Calculated properties

Gd5Si3 in P63/mcm by HSEsol → a-axis length 8.552 Å, cell parameter along the c axis 6.300 Å [experiment: a = 8.51 Å]
orthorhombic Ba2SmInSe5 in Cmc2_1 by AM05 → cell volume per atom 29.9 Å³ per atom [experiment: volume = 29.67 Å³/atom (153 K, diffraction)]
rock-salt KBr in Fm-3m by revPBE+D3 (remark: without LO-TO splitting) → highest-frequency Γ mode without LO–TO splitting 114 cm⁻¹ [experiment: KBr (Fm-3m): highest zone-centre phonon = 115 cm⁻¹ (film, far-infrared transmission)]
cubic lithium iodide in Fm-3m by MS2 → cell volume per atom 26.4 Å³ per atom [experiment: volume = 27.00 Å³/atom (diffraction)]
Mn3O4 in I41/amd by rVV10 → elastic stiffness constant C33 142 GPa, elastic stiffness constant C44 41.6 GPa, elastic stiffness constant C66 25.9 GPa
rocksalt rubidium hydride in Fm-3m by r²SCAN+D4 → formation energy -0.29 eV atom⁻¹ [experiment: formation enthalpy = -52.3 kJ/mol (single crystal, 298 K)]
hexagonal GdRu2 in P6_3/mmc by revPBE+D3 → formation energy -0.26 eV atom⁻¹ [experiment: formation enthalpy = -65.1 kJ/mol (powder, direct synthesis calorimetry)]
γ-titanium aluminide by MS2 → elastic stiffness constant C33 170 GPa, elastic stiffness constant C44 119 GPa, elastic stiffness constant C66 50.2 GPa